First-principles data

When TcIr3PtBe3 (No. 99) (pair: Ir Pt) is calculated with a learned potential, in random cells that it relaxed and DFT didn't, the E_ord (MLIP energies, cells relaxed with the MLIP and not DFT) is 19 meV atom⁻¹.

We ran r2SCAN+rVV10 on CsSrCl3 (Cmcm) and found that its mass density is 3.27 g/cm³, its energy above the convex hull of competing phases is 24 meV atom⁻¹ and its atomization energy per atom is 4.02 eV atom⁻¹.

We ran r2SCAN with spin-orbit coupling on Pb3Hf2O7 (No. 42) and found that its r2SCAN Rashba coefficient αR at the valence band maximum is 0.29 eV Å and its r2SCAN VBM valley splitting is 0.000 meV.

When scandium aluminate (ScAlO3) (No. 161) is calculated with r2SCAN+rVV10, the volume is 9.7 Å³ per atom. Experimentally, ScAlO3 (Pnma) has a volume of 9.30 Å³/atom (diffraction).

We ran PBEsol, from the optical spectrum on Pd5Cd4Si (No. 123) (wavelength: 633, thickness: 10) and found that its Drude plasma frequency is 5.61 eV.

When La2Cd3Sn3O12 (No. 2) is calculated with r2SCAN, the mass density is 7.26 g/cm³, the energy above the convex hull of competing phases is 65 meV atom⁻¹ and the atomization energy per atom is 4.90 eV atom⁻¹.

When CaHg3 (No. 221) is calculated with r2SCAN, the formation energy is -0.41 eV atom⁻¹. When CaHg3 (P63/mmc) is measured, the formation enthalpy is -180 kJ/mol (298 K, Knudsen effusion mass spectrometry).

We ran r2SCAN+rVV10 on 2H β-gallium(II) selenide and found that its calculated Kane energy at the minimum direct band gap is 2.80 eV.